compound & space group & case & measured & functional & result \\
\hline
rock-salt SrO & - & - & band gap 6.0 eV & r²SCANh & calculated bandgap 4.6 eV \\
TiZrPb$_{2}$O$_{6}$ & I4mm, No. 107 & - & - & r²SCAN & magnetic moment 0.0 μB per atom \\
LiVMoO6 & Cm & - & - & HSE06 & calculated minimum direct energy gap 4.21 eV; calculated energy gap including spin-orbit interaction 4.15 eV \\
PaYO$_{4}$ & I4$_{1}$/amd, No. 141 & - & - & r²SCAN & shear modulus 88 GPa; Young's modulus (Y) 232 GPa \\
olivine Mg$_{2}$SiO$_{4}$ & - & - & band gap 7.8 eV (forsterite) & HSE06 & calculated bandgap 6.8 eV \\
VTiC$_{2}$ & R$\bar{3}$m, No. 166 & - & - & r²SCAN & mass density 5.39 g/cm^3; cohesive energy of the solid 6.91 eV per atom; N(E$_{F}$) 0.40 per eV per atom \\
Nb7V & I4/mmm & - & - & r²SCAN & shear modulus 32 GPa; Young's modulus (Y) 89 GPa \\
Zr2Ge & I4/mcm & compare: mixture & - & RPBE & V$_{0}$ (RPBE) 20.55 Å³/atom; formation energy computed using the RPBE functional -0.717 eV per atom \\
HgCu$_{2}$GeTe$_{2}$Se$_{2}$ & C2, No. 5 & (11$\bar{1}$)-oriented surface & - & r²SCAN+rVV10 & γ$_{surf}$ 0.5 J/m² \\
monoclinic NbYbO$_{4}$ & - & - & band gap 4.9 eV (monoclinic fergusonite, powder, UV-vis diffuse reflectance) & HSE06 & calculated bandgap 4.5 eV \\
GaZn$_{2}$CuTe$_{4}$ & I$\bar{4}$, No. 82 & - & - & HSE06+D3 & average volume per atom 27 Å³/atom \\
AlNi$_{2}$O$_{4}$ & Fd$\bar{3}$m, No. 227 & - & - & r²SCAN & mass density 5.23 g/cm^3; formation energy with respect to competing phases 57 meV per atom; cohesive energy of the solid 5.33 eV per atom; N(E$_{F}$) 0.52 per eV per atom \\